Computed values

Hf2O6PbSr [Pmm2], -1.5% equibiaxial strain in (001) | DFT-PBE | a 4.079 Å | cell parameter along the b axis 8.175 Å | unit cell dimension c 4.247 Å | density 8.768 g/cm³ | mean nearest-neighbor separation 2.147 Å | shortest center-to-vertex distance in the Sr coordination polyhedron 2.694 Å
Zn4Se3Te [Cm], +1% uniaxial strain along [010] | DFT-PBE | a 13.70 Å | cell parameter along the b axis 4.184 Å | unit cell dimension c 7.136 Å | density 5.170 g/cm³ | mean nearest-neighbor separation 2.504 Å | shortest center-to-vertex distance in the Te coordination polyhedron 2.624 Å
AgAl6Cu [P4/mmm] | DFT (LDA) | a 5.563 Å | unit cell dimension c 3.939 Å | density 4.540 g/cm³ | mean nearest-neighbor separation 2.735 Å | shortest center-to-vertex distance in the Cu coordination polyhedron 2.742 Å | maximum first-shell bond length around copper 2.782 Å
CdPbSe2 [R-3m], under an applied pressure of 1 GPa | DFT-r2SCAN | a 4.172 Å | unit cell dimension c 20.45 Å | density 7.716 g/cm³ | mean nearest-neighbor separation 2.905 Å
β-BaP2Zn2 | DFT-PBEsol | a 3.972 Å | unit cell dimension c 13.03 Å | density 5.333 g/cm³ | mean nearest-neighbor separation 2.634 Å; vs measured: a = 4.019, c = 13.228 Å (diffraction)
hexagonal magnesium diboride, under an applied pressure of 9 GPa | DFT-PBE | a 3.030 Å | unit cell dimension c 3.423 Å | density 2.801 g/cm³ | mean nearest-neighbor separation 1.982 Å | shortest center-to-vertex distance in the Mg coordination polyhedron 2.448 Å | maximum first-shell bond length around magnesium 2.448 Å; vs measured: MgB2 (P6/mmm) at ambient pressure: density = 2.57 g/cm³; MgB2 (hexagonal, P6/mmm) at ambient pressure: a = 3.086, c = 3.524 Å
IrLiMnO4 [Imma] | PBE+U | a 5.893 Å | cell parameter along the b axis 6.242 Å | unit cell dimension c 8.693 Å
titanium(IV) oxide(B) [C2/m], +0.8% equibiaxial strain in (001) | DFT-PBE | a 12.37 Å | cell parameter along the b axis 3.789 Å | unit cell dimension c 6.587 Å | density 3.596 g/cm³ | mean nearest-neighbor separation 1.869 Å | shortest center-to-vertex distance in the O coordination polyhedron 1.774 Å; vs measured: TiO2 (C2/m): a = 12.197, b = 3.754, c = 6.535 Å (on the paper's own axes); unstrained TiO2 (TiO2(B), monoclinic, C2/m): density = 3.73 g/cm³